Computed values

Task: estimate the optB86b-vdW result for A15 Cr3Pt (space group Pm-3n).
Answer: N(E) within ~0.4 eV of E_F 1.400 states/eV per atom

Q: What does WC give for N replacing B (NB) in WC-type ruthenium monoboride (5.56% N doping)?
A: The N(E) within ~0.4 eV of E_F is 0.317 states/eV per atom.

Task: estimate the r2SCAN result for the (010) distrontium cerate surface (space group Pbam) (slab thickness = 15.4 Å).
Answer: surface energy 0.97 J m⁻²

Task: estimate the r2SCAN+SOC result for Sc replacing Y (ScY) (next to 7 Pd) in CuPd3Y4 (space group Pmm2) (1 of 16 replaced) (remark: doubtful: it includes the strain energy of another functional's geometry).
Answer: substitution energy E_sub 0.24 eV

Task: estimate the SCAN+rVV10 result for a neutral missing Ge atom (VGe) (site 2 of 2) in Co2GeSi (space group R3) (32-atom supercell).
Answer: calculated gap between the highest occupied and lowest unoccupied levels 0.000 eV

Q: What does SevenNet-l3i5 (machine-learned potential) give for the (100) Co2CaBP surface (space group I4mm) (slab thickness = 3.6 Å)?
A: The surface energy is 1.78 J m⁻².

Q: What does r2SCAN+D4 give for the (100) AlAg8 surface (space group I4/mmm) (slab thickness = 12.8 Å) (remark: doubtful: it includes the strain energy of another functional's geometry)?
A: The surface energy is 1.28 J m⁻².

Experimentally, SnO2 (Pbcn) has a band gap of 3.74 eV (film, optical transmission).
Task: estimate the HSE06 result for Cu replacing Sn (CuSn) in scrutinyite-type tin dioxide (1 of 16 replaced).
Answer: calculated maximum bandgap in the neighbourhood of the Fermi energy 1.154 eV, calculated gap between the highest occupied and lowest unoccupied levels 1.154 eV, total spin moment per cell 1 Bohr magnetons and maximum local spin moment 0.571 Bohr magnetons

Task: estimate the PET-OMat-S+D3(BJ) (machine-learned potential) result for AgScSrSe3 (space group Cmcm).
Answer: B_0 54 GPa

Q: What does rev-vdW-DF2 give for a neutral Bi antisite on the Hf site (BiHf) in BiPtHf6 (space group Pm-3) (32 atoms per supercell, pure elements as reference) (remark: doubtful: it includes the strain energy of another functional's geometry)?
A: The E_form is 1.14 eV.

Task: estimate the HSE06 result for the (110) surface of RuO2 (space group P42/mnm) (12.6 Å film) (remark: doubtful: it includes the strain energy of another functional's geometry).
Answer: surface energy 1.63 J m⁻²

Task: estimate the r2SCAN result for Ir replacing Cu (IrCu) in stannite-type copper cadmium tin selenide (1 of 8 replaced).
Answer: a-axis length 5.861 angstrom, c 11.53 angstrom, average nearest-neighbor distance at the 4-coordinate dopant site 2.420 angstrom and lattice volume change on a per-atom basis 0.771 %

Task: estimate the r2SCAN result for Ce replacing Ba (CeBa) in orthorhombic perovskite barium titanate (1 of 6 replaced) (remark: doubtful: the moment doesn't fit the electron count, so bands are partly filled on this k-mesh).
Answer: total spin moment per cell 0.751 Bohr magnetons and maximum local spin moment 0.938 Bohr magnetons

Task: estimate the PBEsol result for Au replacing Ag (AuAg) in φ-In2Ag (1 of 8 replaced).
Answer: N(E) within ~0.4 eV of E_F 0.377 states/eV per atom

Q: What does HSE06 give for Ge3Si3C2 (space group Pm) (remark: doubtful: it includes the strain energy of another functional's geometry)?
A: The enthalpy of formation is 0.54 eV/atom.

Task: estimate the TM result for the (001) yttrium disulfide surface (space group P21/c) (slab thickness = 7.7 Å).
Answer: electron affinity (EA) 4.17 eV